Computed values

Task: estimate the DFT-HSE06 result for Ti3WCo2Ge3 [No. 38].
Answer: atomic volume 14.1 A^3/atom

Q: What does DFT-PBEsol give for Sr2CoBiO6 [I4/m]?
A: The atomic volume is 12.7 A^3/atom.

Task: estimate the DFT-PBEsol result for Co2Pt2Ni3 [R-3m] (-3.6% uniaxial strain along [1-100]).
Answer: atomic volume 11.9 A^3/atom

Task: estimate the DFT-PBEsol result for CuGe2As3 [No. 9] (at a pressure of 1.5 GPa).
Answer: atomic volume 21.5 A^3/atom

Q: What does HISS give for Ca3ZnO [No. 221] ((110) in-plane biaxial strain of +1%)?
A: The atomic volume is 22.9 A^3/atom.

Task: estimate the DFT-PBEsol result for Sc2FeCo3 [No. 166] ((0001) in-plane biaxial strain of -1.6%).
Answer: atomic volume 12.8 A^3/atom

Task: estimate the DFT-r2SCAN result for Ag4TiTe4 [No. 121].
Answer: atomic volume 29.4 A^3/atom

Q: What does DFT-r2SCAN give for V2Cu3 [No. 139]?
A: The atomic volume is 12.2 A^3/atom.

Task: estimate the DFT-PBEsol result for K2ZrCl4Br2 [No. 87].
Answer: atomic volume 29.3 A^3/atom

Task: estimate the HISS result for Sn4C2TeSe [No. 187] (at a pressure of 9 GPa).
Answer: atomic volume 18.1 A^3/atom

Task: estimate the DFT-r2SCAN result for Eu2InBi5 [No. 139] (remark: not the ground state).
Answer: atomic volume 30.6 A^3/atom

Q: What does DFT-PBEsol give for PdSi [F-43m]?
A: The atomic volume is 19.5 A^3/atom.
When PdSi (Pnma) is measured, the volume is 14.51 Å³/atom (diffraction).

Task: estimate the r2SCAN+D3(BJ) result for C8H8OSe2 [No. 2] (at a pressure of 0.5 GPa).
Answer: atomic volume 10.4 A^3/atom

Task: estimate the DFT-r2SCAN result for SnGeC4 [No. 8].
Answer: atomic volume 12.0 A^3/atom

Q: What does DFT-PBEsol give for SrAg2GeS2Se2 [No. 1] (P1-type order, 56% pairs of dissimilar atoms)?
A: The atomic volume is 23.3 A^3/atom.

Q: What does rev-vdW-DF2 give for V2Re2Se5Te3 [P3m1]?
A: The atomic volume is 21.8 A^3/atom.

Q: What does PET-OMAD-S (machine-learned potential) give for Al2ZnSnN4 [No. 6]?
A: The atomic volume is 11.9 A^3/atom.

Q: What does DFT-PBEsol give for NiCr2SnO6 [No. 146] ((11-20) in-plane biaxial strain of +1.5%)?
A: The atomic volume is 10.4 A^3/atom.

Q: What does CHGNet 0.3.0 (machine-learned potential) give for CoNi3 [No. 187] ((0001) in-plane biaxial strain of +1.5%)?
A: The atomic volume is 11.0 A^3/atom.

Q: What does DFT-PBEsol give for Fe5MnPd4 [No. 65]?
A: The atomic volume is 13.0 A^3/atom.

Task: estimate the DFT-HSE06 result for NbW6Al [R-3m].
Answer: atomic volume 15.9 A^3/atom

Q: What does rev-vdW-DF2 give for Ge3SSe2Te3 [No. 156]?
A: The atomic volume is 24.4 A^3/atom.

Task: estimate the DFT-r2SCAN result for In5BAlN7 [No. 160].
Answer: atomic volume 11.0 A^3/atom

Task: estimate the DFT-r2SCAN result for Li4UO5 [I4/m].
Answer: atomic volume 9.9 A^3/atom